| Crystal | Symmetry | Case | Theory | Volume [Å³ per atom] | measured |
|---|---|---|---|---|---|
| wurtzite CdSe | P63mc | +1.5% uniaxial strain along [11-20] | Stillinger-Weber (force field) | 28 | unstrained CdSe (P63mc): volume = 28.05 Å³/atom (diffraction) |